Simulation summary

Formula, Symmetry, Case, measured, Functional, Result
orthorhombic HfPdSi, Pnma, -, "a = 6.57, b = 3.874, c = 7.565 Å (diffraction, on the paper's own axes)", PBE, lattice constant a 6.601 Å; lattice constant b 3.894 Å; lattice constant c 7.610 Å
orthorhombic CoNi3Si8, Pmmm, "Sb at the Si position (Sb_Si) (next to 4 Ni), 1 in 16", -, PBEsol, lattice constant a 3.842 Å; lattice constant b 5.448 Å; lattice constant c 7.661 Å; mean distance from the doped site to its 4 nearest neighbours 2.450 Å; change in volume per atom 4.480 %
GeSiO4, P2/c, -, -, PBE, lattice constant a 4.252 Å; lattice constant b 5.248 Å; lattice constant c 4.673 Å
tetragonal Ni2TlS2, I4/mmm, "Sn at the Ni position (Sn_Ni), 1 in 10", -, PBEsol, lattice constant a 3.713 Å; lattice constant c 13.04 Å; mean distance from the doped site to its 4 nearest neighbours 2.600 Å; change in volume per atom 3.805 %
orthorhombic InAlPAs, Pmm2, -, -, PBEsol, lattice constant a 4.065 Å; lattice constant b 4.091 Å; lattice constant c 5.771 Å; density 4.287 g/cm³; mean distance to the nearest neighbour 2.450 Å; mean distance from Al to its 4 nearest neighbours 2.429 Å
β-lead difluoride, -, -, "a = 5.93 Å (β, fluorite, 298 K)", PBE, lattice constant a 5.993 Å
tetragonal strontium titanium oxide, -, -, "a = 5.51, c = 7.798 Å (tetragonal, below 105 K); SrTiO3 (Pm-3m): density = 5.13 g/cm³ (synthetic)", PBE, lattice constant a 5.564 Å; lattice constant c 7.900 Å; density 4.984 g/cm³; mean distance to the nearest neighbour 2.115 Å; mean distance from Ti to its 6 nearest neighbours 1.974 Å
Ta2Mo2CN, I-4m2, "Sb substituting for Mo, 1 in 10", -, PBEsol, lattice constant a 4.378 Å; lattice constant c 8.001 Å; mean distance from the doped site to its 3 nearest neighbours 2.374 Å; change in volume per atom 1.750 %
rhombohedral potassium nitrate, R3m, "Sr at the K position (Sr_K), 1 in 7", -, r2SCAN, lattice constant a 5.388 Å; lattice constant c 8.752 Å; mean distance from the doped site to its 9 nearest neighbours 2.657 Å; change in volume per atom -1.659 %
trigonal InGa3Se3S, P3m1, -, -, PBE+D3(BJ), lattice constant a 3.794 Å; lattice constant c 15.92 Å
monoclinic InGa3Se2S2, Pm, -, -, PBE+D3(BJ), lattice constant a 9.079 Å; lattice constant b 3.754 Å; lattice constant c 11.80 Å; density 4.649 g/cm³; mean distance to the nearest neighbour 2.420 Å; β of the conventional cell 104.1 °
rutile rhodium dioxide, -, -, "a = 4.489, c = 3.09 Å (rutile)", r2SCAN, lattice constant a 4.488 Å; lattice constant c 3.091 Å
SnGeS2, Pmn21, "Cl substituting for S (next to 3 Sn), 1 in 16", -, rev-vdW-DF2, lattice constant a 3.836 Å; lattice constant b 11.21 Å; lattice constant c 4.209 Å; mean distance from the doped site to its 3 nearest neighbours 2.898 Å; change in volume per atom -0.603 %
platinum, -, -, "a = 3.92 Å (cubic), density = 21.45 g/cm³ (pure)", PBE, lattice constant a 3.968 Å; density 20.74 g/cm³; mean distance to the nearest neighbour 2.806 Å; mean distance from Pt to its 12 nearest neighbours 2.806 Å
rhombohedral In2GaAlO6, R3, -, -, PBEsol, lattice constant a 5.209 Å; lattice constant c 13.59 Å
SrCdBr4, -, sheet, -, PBE, lattice constant a 4.313 Å; lattice constant b 7.468 Å; mean distance to the nearest neighbour 2.873 Å; height between the outermost atoms 3.234 Å; mean distance from Sr to its 6 nearest neighbours 3.060 Å